Calculated properties

According to GGA-PBEsol, Rb₂OsCl₄Br₂ in I4/mmm (remark: without LO-TO splitting) has an ω_max(Γ) of 334 cm-1.
At the rev-vdW-DF2 level, a substitutional Li impurity at the Mg site (Li_Mg) (8-fold site) in Mg₄Au₅Cu in P4/mmm (site fraction 1/16) (remark: doubtful: it includes the strain energy of another functional's geometry) shows a substitutional energy of 0.02 eV.
At the r²SCAN level, a ZrTiPt₂Si₂(112̄0) slab in R3m (film 8.4 angstroms in thickness) shows an average nearest-neighbour interatomic distance of 2.487 Å, a slab thickness between the outermost nuclei of 6.629 Å and a shortest nearest-neighbor distance of 2.390 Å.
At the r²SCAN level, a NaPoSe₂(101) slab in I4₁/amd (film 10.7 angstroms in thickness) shows a surface formation energy of 0.23 J/m^2.
According to MS-B86bl, a neutral Zr interstitial in Sc2ZrAl5 in I4/mmm (32-atom cell, from the pure elements) (remark: doubtful: it includes the strain energy of another functional's geometry) has a defect formation energy of 2.65 eV.
At the HSE06+D3(BJ) level, Hf4TaSe5Te5 in P3m1 shows a DOS within ~0.4 eV of E_F of 0.228 states/eV per atom.
At the GGA-PBEsol level, a substitutional Mn impurity at the Ni site (Mn_Ni) in Co₂NiCuAl₄ in P4mm (site fraction 1/4) shows a substitutional energy of 0.96 eV.
At the SOGGA level, a neutral Rh interstitial in Ba5Rh2Au in Fmmm (32-atom cell, from the pure elements) (remark: doubtful: it includes the strain energy of another functional's geometry) shows a defect formation energy of 0.56 eV.
According to r²SCAN, a Ni₇Al(100) slab in I4/mmm (film 8.7 angstroms in thickness) has a total magnetic moment per atom of 0.50 μ_B/atom.
At the v2-sregTM level, Sr₂MgAg₃Al₄ in P4̄m2 shows a DOS within ~0.4 eV of E_F of 0.527 states/eV per atom.
At the optB88-vdW level, a neutral Nb vacancy (site 1 of 2) in Nb2WMoSe8 in P1 (24-atom cell) (remark: doubtful: the cells may differ in a second way, such as a distortion that only some of them made, so their differences needn't come from the stated change) shows a DOS within ~0.4 eV of E_F of 0.450 states/eV per atom.
According to HSE, a neutral Si-on-C antisite (next to 4 Si) in TiSi4C5 in I-4 (40-atom cell, from the pure elements) has a defect formation energy of 3.04 eV.
According to HSE, a substitutional Mo impurity at the Ag site (Mo_Ag) in chalcopyrite AgAlS₂ (site fraction 1/8) has a calculated max. energy gap near E_F of 1.008 eV, a calculated E_gap (HOMO-LUMO) of 1.008 eV, a net magnetic moment of the simulation cell (spin only) of 5 μB and a maximum spin magnetic moment on a single atom of 3.365 μB. Experiment gives AgAlS2 (I-42d) a band gap of 3.19 eV (the energy of the direct band-edge exciton, at 300 K, by thermoreflectance spectroscopy, on a single crystal).
At the GGA-PBEsol level, Cu₂CdSiO₄ in Pmn2₁ shows a formation energy of -1.35 eV per atom.
At the GGA-PBEsol level, Mo5B2P in I4/mcm shows a DOS within ~0.4 eV of E_F of 0.647 states/eV per atom.
At the GGA-PBEsol level, Ba₈Au₂P₂TeSeS₂ in Pm (remark: doubtful: the gap is so narrow that the bands may be inverted) shows an electron band mass of 0.99 m0.